{"formula": "β-germanium nitride", "case": "(0001)-oriented surface, thickness t = 4.6 Å", "xc": "PBEsol", "E_vac − E_VBM [eV]": 6.14}
{"formula": "TiSiO4", "sg": "Cmmm", "case": "(100) surface, 12.5 Å film", "xc": "HSEsol", "EA [eV]": 6.04}
{"formula": "In3PAsSb", "sg": "Imm2", "case": "(100) surface, 6.5 Å film", "xc": "PBEsol", "γ_surf [J m⁻²]": 0.57}
{"formula": "trigonal Nb1 Se1 Te1", "sg": "No. 156", "case": "neutral Se self-interstitial, 36 atoms/cell", "xc": "PBE+D3(BJ)", "largest host-atom relaxation distance [Å]": 2.167}
{"formula": "monoclinic Co1 Ni4 Ru3", "sg": "No. 10", "case": "Cu replacing Ni (next to 4 Ni and 8 Ru), substituted fraction x = 1/16", "xc": "PBEsol", "lattice constant a [Å]": 4.439, "unit-cell parameter b [Å]": 2.525, "cell length c [Å]": 8.422, "average distance from the dopant site to its 12 nearest neighbors [Å]": 2.567, "ΔV/V (per-atom volumes) [%]": 0.315}
{"formula": "monoclinic hafnium trisulfide", "sg": "No. 11", "case": "nanosheet, layer count 2", "xc": "PBE+D3(BJ)", "calculated lowest direct bandgap [eV]": 1.121, "experiment": "HfS3 (monoclinic ZrSe3-type, P21/m): smallest direct gap 2.3 eV (nanostructure, UV-vis-NIR absorption)"}
{"formula": "Li2H2SeO5", "sg": "P21", "xc": "MACE-MPA-0 (machine-learned potential)", "volume [Å3/atom]": 12.0, "experiment": "volume 11.30 Å³/atom (293 K, diffraction)"}
{"formula": "orthorhombic Al1 As2 In2 Sb1", "sg": "No. 44", "xc": "PBEsol", "lattice constant a [Å]": 4.304, "unit-cell parameter b [Å]": 4.335, "cell length c [Å]": 18.29, "volumetric mass density [g/cm³]": 5.140, "nearest-neighbor distance averaged over all atoms [Å]": 2.600, "shortest interatomic contact [Å]": 2.518}
{"formula": "orthorhombic Hf1 N1 Ti1", "sg": "No. 65", "case": "(010)-oriented surface, thickness t = 11.2 Å", "xc": "r2SCAN", "D(E) averaged from about 0.2 eV below to about 0.2 eV above EF [states/eV per atom]": 0.765}
{"formula": "tetragonal Al4 Cu1 Ir1", "sg": "No. 97", "case": "(100)-oriented surface, thickness t = 12.1 Å", "xc": "PBEsol", "D(E) averaged from about 0.2 eV below to about 0.2 eV above EF [states/eV per atom]": 0.395}
{"formula": "monoclinic Al2 As5 B1 In2", "sg": "No. 8", "xc": "HSE06@PBE", "calculated lowest direct bandgap [eV]": 1.052}
{"formula": "Cd3ZnS3Se", "sg": "P3m1", "xc": "PBE", "lattice constant a [Å]": 4.159, "cell length c [Å]": 13.61}
{"formula": "trigonal Mg2 O3 Zn1", "sg": "No. 164", "case": "(11-20)-oriented surface, thickness t = 6.0 Å", "xc": "HSE06", "E_vac − E_VBM [eV]": 5.64}
{"formula": "trigonal S1 Se1 W1", "sg": "No. 164", "case": "nanosheet, 1-layer-thick film", "xc": "r²SCAN+D3(BJ)", "remark": "doubtful", "EA [eV]": 4.12}
{"formula": "tetragonal Co1 Fe14 N4 Ni1", "sg": "No. 139", "xc": "HSE06", "highest spin moment of any atom [μ_B]": 3.150}
{"formula": "orthorhombic Al2 B1 Ga1 N1 P3", "sg": "No. 38", "case": "neutral vacancy on the Ga sublattice, 32 atoms per supercell, pure elements as reference", "xc": "MACE-MPA-0 (machine-learned potential)", "E_form [eV]": 2.03}